Benchmark for Lu2S3 (R-3c)

Density: calculated: DFT-PBEsol 6.408 g/cm³; DFT-PBE 6.17 g/cm³; DFT-HSE06 6.19 g/cm³; PBE0 6.19 g/cm³; r2SCAN+rVV10 6.33 g/cm³; DFT-r2SCAN 6.26 g/cm³; r2SCANh 6.24 g/cm³ | lab: 6.26 g/cm³ (corundum)
Lattice constant a: calculated: DFT-r2SCAN 6.726 Å; DFT-PBEsol 6.668 Å | lab: 6.722 Å (ε, Al2O3 structure); 6.73 Å (Al2O3 type)
Band gap: calculated: DFT-r2SCAN 2.86 eV; DFT-HSE06 3.49 eV; HSE06@PBE 3.56 eV; rSCAN 2.80 eV; DFT (LDA) 2.25 eV; r2SCAN+rVV10 2.80 eV; DFT-PBE 2.41 eV; PBE0 4.22 eV; GW (G0W0 from r2SCAN) 4.07 eV; optB88-vdW 2.27 eV; PBEsol+D3 2.15 eV; LDA (VWN) 2.20 eV; G0W0 with spin-orbit coupling 4.03 eV; DFT-PBEsol 2.28 eV | lab: 3.44 eV (295 K, optical absorption edge); 3.2 eV